Simulation summary

With DFT-PBE, we obtain for Nb₂RuC (P6₃/mmc, hexagonal) a density of 8.938 g/cm³, a mean distance to the nearest neighbour of 2.327 Å, a lattice constant a of 3.072 Å, a lattice constant c of 13.59 Å and a mean distance from the Ru site to its 12 nearest neighbours of 2.923 Å.
Calculations on SnGeSi₂O₈ (P3, trigonal) with PBE0@PBE yield a calculated band gap of 6.12 eV.
Calculations on TiSn₂HfO₈ (P1̄, triclinic) with DFT-PBEsol yield a bulk modulus of 208 GPa.
Calculations on Cu₄SnSiO₈ (P2/m, monoclinic) with DFT-PBE yield a volume of 10.7 Å³/atom.
With DFT-PBEsol, we obtain for ZrNbTi₂Si₄ (Pmm2, orthorhombic) (pressure: 5 GPa) a lattice constant a of 3.606 Å, a lattice constant b of 7.558 Å, a lattice constant c of 4.353 Å, a density of 5.491 g/cm³, a mean distance to the nearest neighbour of 2.596 Å and a shortest distance from Nb to its first shell of neighbours of 2.580 Å.
In the lab, WSe2 (P63/mmc) shows a density of 9.2 g/cm³ (hexagonal, 298 K) and a = 3.286 Å (2H). Calculations on 2H-WSe₂ with rev-vdW-DF2 yield a density of 9.171 g/cm³, a mean distance to the nearest neighbour of 2.546 Å, a lattice constant a of 3.303 Å, a lattice constant c of 13.10 Å and a mean distance from the Se site to its 3 nearest neighbours of 2.546 Å.
With PET-MAD-S 1.6 (machine-learned potential), we obtain for a two-dimensional crystal of ZnIn₂S₄ (isotropic in-plane strain of +1.2%) (remark: without LO-TO splitting) a highest zone-center phonon frequency of 381 cm-1.
With MS2, we obtain for NaIn (R3̄m, rhombohedral) (remark: doubtful: it includes the strain energy of another functional's geometry) a formation energy of -0.03 eV/atom.
Calculations on Ta₂NbCN₂ (Pm, monoclinic) (uniaxially strained by +2.25% along [010], zero transverse strain) with DFT-r2SCAN yield a density of states within about 0.2 eV of the Fermi level of 0.214 states/eV per atom, an energy relative to the unstrained cell of 11.80 meV/atom and a uniaxial stress, positive in tension of 14.06 GPa.
As measured, RuTe2 (Pnnm) has a volume of 22.66 Å³/atom (diffraction). With DFT-PBE, we obtain for marcasite-type RuTe₂ a volume of 24.1 Å³/atom.
Calculations on GaAlPSb (Pmm2, orthorhombic) (+2% (010) biaxial strain) with DFT (LDA) yield an energy relative to the unstrained cell of 8.355 meV/atom and a mean in-plane stress, positive in tension of 2.769 GPa.
With DFT (LDA), we obtain for Au₂PdIn (P4/mmm, tetragonal) (-1% (001) biaxial strain) a density of states within about 0.2 eV of the Fermi level of 0.404 states/eV per atom, a mean Fermi velocity of 7.369 10⁵ m/s and a mean in-plane stress, positive in tension of -0.645 GPa.
With SevenNet-0 (machine-learned potential), we obtain for CdZnGa₄O₈ (C2/m, monoclinic) (-0.5% (001) biaxial strain) an energy relative to the unstrained cell of 0.522 meV/atom and a mean in-plane stress, positive in tension of -1.484 GPa.
Calculations on HfZrTiN3 (Imm2) with rev-vdW-DF2 yield a density of states within about 0.2 eV of the Fermi level of 0.388 states/eV per atom.
With DFT-PBE, we obtain for a sheet of CoNbS4 (+0.5% uniaxial strain along a shortest lattice vector) a work function of 5.23 eV.
With DFT-PBE, we obtain for Sr₂RuTiO₆ (P4/mmm, tetragonal) (+1.6% (001) biaxial strain) (remark: doubtful) a net magnetic moment of 0.07 μB/atom.